r2SCAN meta-GGA predicts that tetragonal SnTiO₃ has a hole mass (harmonic mean over directions) of 0.483 m_e.

As measured, CsMnI3 (P63/mmc) has an ordered moment of 3.7 μB (powder, for Mn, neutron diffraction). DFT (PBE) predicts that cesium manganese triiodide (CsMnI₃) in P6₃/mmc has a hole mass (harmonic mean over directions) of 2.684 m_e and a largest spin moment on one atom of 4.325 μB.

DFT (PBE) predicts that Zn3InGaO6 in R3m (+3% uniaxial strain along [0001]) has a hole mass (harmonic mean over directions) of 0.864 m_e, an energy relative to the unstrained cell of 5.525 meV/atom and a uniaxial stress, positive in tension of 5.165 GPa.

DFT (PBE) gives cubic perovskite barium metatitanate (pressurized to 1.5 GPa) (remark: doubtful) a hole mass (harmonic mean over directions) of 1.158 m_e.

r2SCAN meta-GGA predicts that ordered W₀.₅Mo₀.₅O₃ in P4mm (remark: doubtful) has a hole mass (harmonic mean over directions) of 1.606 m_e.

PBE+D3(BJ) predicts that AlBNAs in P-6m2 has a hole mass (harmonic mean over directions) of 0.154 m_e.

rev-vdW-DF2 gives ordered GeS₀.₂₅Te₀.₇₅ in Pm (-1% [001] uniaxial strain) (remark: doubtful: the gap is so narrow that the bands may be inverted) a hole mass (harmonic mean over directions) of 0.114 m_e.

WC gives Al5P2As3 in Imm2 (on the lattice of Ga5P2As3) a hole mass (harmonic mean over directions) of 0.310 m_e.

DFT (PBEsol) predicts that Ti₃Si₃N₈ in P-6 has a hole mass (harmonic mean over directions) of 1.794 m_e.

DFT (PBE) predicts that YH₃O₃ in P6₃/m (keeping the PrH₃O₃ lattice) has a hole mass (harmonic mean over directions) of 1.133 m_e.

DFT (PBEsol) predicts that InBN₂ in P3m1 has a hole mass (harmonic mean over directions) of 0.378 m_e.

r²SCAN+rVV10 gives nickel phosphorus triselenide (NiPSe₃) in R3 (ε_biax = +0.75% in the (0001) plane) a hole mass (harmonic mean over directions) of 1.201 m_e, a largest spin moment on one atom of 1.298 μB, an energy relative to the unstrained cell of 1.118 meV/atom and a mean in-plane stress, positive in tension of 1.182 GPa.